{"formula": "BaZn11", "sg": "I41/amd, No. 141", "xc": "r2SCAN", "net magnetic moment [μB/atom]": 0.00}
{"formula": "Ba8MoN24W7", "sg": "P1, No. 1", "case": "(100) slab", "xc": "r2SCAN", "remark": "may be polar", "surface energy [J/m2]": 0.88}
{"formula": "InNbO4", "sg": "P2/c", "xc": "HSE06 (on a learned potential's structures, which DFT didn't relax again where its forces were small, with any size correction from that potential's own relaxations, and in HSE06's lattice)", "remark": "here with no correction for the supercell's size", "migration barrier for O by vacancies in all three directions, by HSE06 [eV]": 1.73}
{"formula": "Y4Ga3Si", "sg": "Pmm2", "xc": "r2SCAN", "bulk modulus [GPa]": 77}
{"formula": "In3Rh4Sc", "sg": "I4/mmm, No. 139", "xc": "r2SCAN", "formation energy [eV/atom]": -0.73}
{"formula": "CeGeTi", "sg": "I4/mmm, No. 139", "case": "(001) slab", "xc": "r2SCAN", "adsorption energy of whole H2 in r2SCAN [eV]": -0.51}
{"formula": "O8Se8TiZr7", "sg": "R3, No. 146", "xc": "an optimally tuned hybrid (PBE-based)", "tuned share of exact exchange at short range [%]": 27.4, "spread of the Wannier function that it's tuned on [Å²]": 2.67}
{"formula": "KZnScS3", "sg": "Cmcm", "case": "(010) surface", "xc": "r2SCAN", "surface energy [J/m2]": 0.31}
{"formula": "HfNbSn", "sg": "Cmce, No. 64", "xc": "r2SCAN", "formation energy [eV/atom]": -0.35}
{"formula": "GaInO4Zn", "sg": "P21/m, No. 11", "experiment": "GaInO4Zn (R-3m): band gap 3.27 eV (powder, optical gap), density 6.1 g/cm³ (single crystal, epitaxial film, X-ray reflectivity); GaInO4Zn (phase not stated): band gap 3.4 eV", "xc": "HSE06", "calculated least direct gap [eV]": 3.21, "calculated band gap with spin-orbit coupling [eV]": 2.86, "density [g/cm³]": 6.34, "energy above competing phases [meV/atom]": 16}
{"formula": "EuSb2Zn2", "sg": "P-3m1, No. 164", "xc": "r2SCAN+rVV10", "volume [Å³/atom]": 25.9}
{"formula": "Ca4N4Ru", "sg": "P-1, No. 2", "xc": "r2SCAN", "bulk modulus [GPa]": 99}